DFT results

compound, symmetry, case, functional, remark, result, experiment
ordered Ga1.5Al0.5O3, R3, "Al_Ga^0 center (site 1 of 3), 40-atom supercell, elemental reference states", DFT (PBE), -, defect formation energy -2.9 eV, -
Bi2GeTe4, R3m, "free-standing 2D crystal, number of layers: 2", HSE06 hybrid DFT, "doubtful: the step to a band edge, which was taken from another method's bands, may not hold here", electron work function 5.7 eV, -
(110) fluorite-type cobalt disilicide surface, Fm-3m, film 5.6 angstroms in thickness, rev-vdW-DF2, -, electron work function 5.0 eV, CoSi2 (Fm-3m): work function 4.4 eV (approximate mid-value of reported values)
CoPdSi4, P4/mmm, "Au_Pd center, 1 out of 4", DFT (PBEsol), -, substitutional energy 1.4 eV, -
(010) ordered ZnS0.6Se0.2Te0.2 surface, Imm2, film 7.9 angstroms in thickness, DFT (PBEsol), -, electron affinity χ 3.7 eV, -
Al2Ti, Cmmm, "Nb_Ti center, 1 out of 12", DFT (PBEsol), -, density of states N(E) averaged over approximately EF ± 0.4 eV 0.471 states/eV per atom, -
CoIrSi2, Pmn21, -, rSCAN, doubtful: it includes the strain energy of another functional's geometry, formation energy per atom -0.5 eV/atom, -
ordered Ge1.5Si1.5N4, Imm2, -, DFT-LDA, -, computed largest gap near EF 2.066 eV; computed highest occupied to lowest unoccupied eigenvalue gap 2.066 eV, -
(11-20) Al4CuRu surface, R-3m, film 4.1 angstroms in thickness, revPBE, -, density of states N(E) averaged over approximately EF ± 0.2 eV 0.752 states/eV per atom, -
Mg3FeF8, Cmmm, "neutral F vacancy (site 2 of 3), 24-atom cell, from the pure elements", DFT (PBEsol), -, defect formation energy 6.5 eV, -
(110) HfN3Ti2 surface, I4/mmm, film 8.7 angstroms in thickness, r2SCAN meta-GGA, -, electron work function 2.3 eV, -
Pt3CuAl4, R3, -, DFT (PBEsol), doubtful, density of states N(E) averaged over approximately EF ± 0.4 eV 0.220 states/eV per atom, -
(100) Al2GaPtRu2 surface, Cmmm, film 4.2 angstroms in thickness, DFT-LDA, -, electron work function 4.9 eV, -
ordered In0.75Ga0.25Se0.5S0.5, P3m1, "Cd_Ga center, doped at 1 in 4, biaxially strained by -3% in the (0001) plane", PBE+D3, doubtful, net magnetic moment of the simulation cell (spin only) 0.469 μ_B; maximum spin magnetic moment on a single atom 0.044 μ_B, -
B2Ta3, P4/mbm, -, WC, -, density of states N(E) averaged over approximately EF ± 0.4 eV 0.286 states/eV per atom, -
γ-indium monoselenide, R3m, "free-standing 2D crystal, 1-layer-thick film", PBE+D3(BJ), -, electron affinity χ 4.4 eV, "InSe (layered, R3m): electron affinity 4.45 eV (few layers)"
In3P2Sb, I-4m2, -, PET-OMat-S (machine-learned potential), -, V/N 30 A^3/atom, -
B6P (boron subphosphide), R-3m, "Se_P center, 1 out of 4", r2SCAN meta-GGA, -, net magnetic moment of the simulation cell (spin only) 0.998 μ_B; maximum spin magnetic moment on a single atom 0.335 μ_B, -
ordered Hf0.6Zr0.4N, C2/m, -, revPBE, -, density of states N(E) averaged over approximately EF ± 0.4 eV 0.312 states/eV per atom, -
(11-20) ordered PbS0.5Se0.5 surface, P3m1, film 10.1 angstroms in thickness, SCAN, doubtful: it includes the strain energy of another functional's geometry, surface formation energy 0.1 J/m2, -
CuORb, I4/mmm, "N_O center, 8.33% N substitution", PBE+U+D3(BJ), -, net magnetic moment of the simulation cell (spin only) 1 μ_B; maximum spin magnetic moment on a single atom 0.513 μ_B, -
C49 titanium disilicide, Cmcm, -, PW91, -, density of states N(E) averaged over approximately EF ± 0.2 eV 0.265 states/eV per atom, -
HfNiSi, F-43m, "(110) surface, 8.1 Å film", PW91, -, electron affinity χ 3.5 eV, -
(11-20) ordered CdS0.6Se0.4 surface, R3m, film 6.3 angstroms in thickness, SCAN, -, electron affinity χ 4.0 eV, -